DFT results

Ba3ZrTi2O9 (Cmm2), at 5 GPa | PW91 | volume 13.5 Å³ per atom
ScNaZr2O6 (I-42m) | SevenNet-l3i5 (machine-learned potential) | formation energy -2.97 eV per atom
NaBiS2 (R-3m), -0.8% biaxial strain in the (0001) plane | GGA-PBEsol | mean electron effective mass 0.23 electron masses
CdZnNbVO7 (P1), -1% biaxial strain in the (001) plane | r²SCAN+rVV10 | hole mass (harmonic mean over directions) 2.547 m_e
Pd3P2S8 (palladium thiophosphate) (P-3m1) | PBE+D3(BJ) | volume 22.3 Å³ per atom [experiment: volume 22.54 Å³/atom (diffraction)]
BC8 silicon | r²SCAN | bulk modulus 93 GPa [experiment: bulk modulus 117 GPa (Si-III (bc8), pressure derivative fixed at 5, compression)]
Zr2TaMoC4 (C2/m), -1.5% biaxial strain in the (100) plane | r²SCAN | theoretical band gap 0.00 eV
Ge3Si7 (Imm2), +3% biaxial strain in the (001) plane | GFN1-xTB (tight binding) (remark: doubtful: the gap is so narrow that the bands may be inverted) | hole mass (harmonic mean over directions) 0.240 m_e
Cs (cesium) (Im-3m) | revPBE | bulk modulus 2 GPa [experiment: bulk modulus 2 GPa (298 K, isothermal)]
KSnAs (P63mc) | GW (G₀W₀@PBE) | theoretical band gap 0.55 eV [experiment: optical gap 0.65 eV (from a Tauc plot for an indirect gap, at an unstated temperature, by diffuse reflectance)]
Ga2AlAs3 (Imm2) | PET-OMAD-S+D3(BJ) (machine-learned potential) | lowest optical phonon at the zone centre (negative if imaginary) 69.23 cm⁻¹
TiSSe (P2/m) | GGA-PBE | density of states within about 0.2 eV of the Fermi level 0.244 states/eV per atom
PtMn (P4/mmm), +1.5% shear strain between [100] and [001] | GGA-PBEsol | net magnetic moment 0.00 μB per atom
InAlP2 (P-4m2), +1.6% uniaxial strain along [001] | DFT-LDA | energy relative to the unstrained cell 1.246 meV/atom | uniaxial stress, positive in tension 1.147 GPa
RhCo (P-6m2), +0.5% biaxial strain in the (11-20) plane | MACE-MPA-0 (machine-learned potential) | energy relative to the unstrained cell 0.856 meV/atom | mean in-plane stress, positive in tension 2.120 GPa
HfNiSi2 (Pmn21), -0.75% uniaxial strain along [100] | GGA-PBE | volume 14.2 Å³ per atom
hexagonal perovskite rubidium nickel chloride, -3% biaxial strain in the (0001) plane | GGA-PBEsol | net magnetic moment 0.40 μB per atom
TaVO5 (P21/m), +1% biaxial strain in the (100) plane | GGA-PBE | longest distance from V to its first shell of neighbours 2.025 Å | strain normal to the (100) plane -0.760 %
Al3Ga3As4Bi2 (Cm) | PET-OMAD-S+D3(BJ) (machine-learned potential) | lowest optical phonon at the zone centre (negative if imaginary) 34.10 cm⁻¹
TaRhRu2 (P4/mmm) | WC | theoretical band gap 0.00 eV
Mg2VIr5C2 (P4/mbm) | GGA-PBE | formation energy 0.02 eV per atom
Rh2CuAl5 (Pm) | rSCAN | density of states within about 0.2 eV of the Fermi level 0.260 states/eV per atom
InGa3Te4 (P3m1) | PBE+D4 (remark: doubtful) | density of states within about 0.2 eV of the Fermi level 0.019 states/eV per atom
Hg2Zn2SeTe3 (Pm) | GGA-PBE | volume 31.3 Å³ per atom